InGa3Te2Se2 in P3m1, -2.4% biaxial strain in the (0001) plane by SevenNet-0+D3(BJ) (machine-learned potential) -> mean atomic volume 27.3 Å³ per atom
RuFe2Pt in P4/mmm, biaxially strained by +0.5% in the (001) plane by PBEsol -> perpendicular strain ε⊥ along the (001) normal -0.592 %
V2PBr in Amm2 by r2SCAN -> total magnetic moment per atom 0.00 μB/atom
Sc6FeSb2 in P-62m by r2SCAN+rVV10 -> density of states within about 0.2 eV of the Fermi energy 0.906 states/eV per atom
AgCuS in Cmcm, biaxially strained by +0.75% in the (100) plane by PET-MAD-S 1.6 (machine-learned potential) -> mean atomic volume 18.2 Å³ per atom [experimental value: unstrained AgCuS (Cmcm): volume 18.00 Å³/atom (diffraction)]
SmLaSb2Te2 in P4mm by PBEsol -> total magnetic moment per atom 0.87 μB/atom
ZnSnO2 in P4mm, at a pressure of 2 GPa by rev-vdW-DF2 (remark: without LO-TO splitting) -> highest optical phonon frequency at Γ 524 1/cm
SnSSe, atomically thin sheet, isotropic in-plane strain of +2% by CHGNet 0.3.0 (machine-learned potential) -> E(ε) − E(0) 2.857 meV/atom, mean in-plane 2D stress (positive = tensile) 0.534 N/m
TaCrP8 in C2, biaxially strained by +2% in the (001) plane by RPBE -> density of states within about 0.2 eV of the Fermi energy 0.263 states/eV per atom
Al2NP in R3m by LDA -> wavenumber of the lowest-lying optical phonon at the Brillouin zone centre (negative if imaginary) 150.2 1/cm
InGaPAs in P-4m2 by PBE0@PBE -> computed band-gap energy 1.83 eV
MgHgNF in P3m1 by PBE -> mean atomic volume 16.7 Å³ per atom
calcite-type GaBO3 by PBEsol -> wavenumber of the lowest-lying optical phonon at the Brillouin zone centre (negative if imaginary) 214.7 1/cm, mean clamped-ion dielectric constant 3.715, n∞ (orientational average) 1.927, optical anisotropy Δn (ne − no) -0.113
InGa2N3 in Cm, biaxially strained by +1.5% in the (001) plane by GFN1-xTB (tight binding) -> mean atomic volume 14.5 Å³ per atom
NiInSn in F-43m by PBEsol -> density 8.383 g/cm3, average nearest-neighbour interatomic distance 2.659 Å, cell length a 6.141 Å, mean bond length between the Ni site and its 8 nearest neighbours 2.659 Å
Co3NiSi8 in R-3m by PBE -> mean atomic volume 12.9 Å³ per atom